BaCaRh4 (space group F-43m) by PBE -> average volume per atom 19.4 A^3/atom
tetragonal La₄Ni₂CdSn (space group #140) by r2SCAN -> average volume per atom 27.8 A^3/atom
rhombohedral Ti₃Au₂C₂ (space group #166) by r²SCAN+rVV10 -> average volume per atom 13.3 A^3/atom
orthorhombic AgCdSb₂O₇ (space group #74) by r2SCAN -> average volume per atom 12.4 A^3/atom
CsCl-type LuIr by PBE -> average volume per atom 19.0 A^3/atom [experiment: volume = 18.46 Å³/atom (diffraction)]
orthorhombic Sr₂WO₅ (space group #62) by r2SCAN -> average volume per atom 13.7 A^3/atom
hexagonal MnRhP (space group #189) by r2SCAN -> average volume per atom 13.4 A^3/atom
P-Cu₂WS₄ by r²SCAN+rVV10 -> average volume per atom 21.5 A^3/atom
rhombohedral Y₃Te₂Se₂ (space group #166) by optB86b-vdW -> average volume per atom 29.9 A^3/atom
orthorhombic RbPd₂P₂ (space group #65) by r2SCAN -> average volume per atom 22.8 A^3/atom
orthorhombic LiCaRu₄P₄ (space group #65) by r2SCAN -> average volume per atom 15.3 A^3/atom
trigonal SrBi₂O₆ (space group #162) by r2SCAN -> average volume per atom 16.0 A^3/atom [experiment: volume = 15.77 Å³/atom (diffraction)]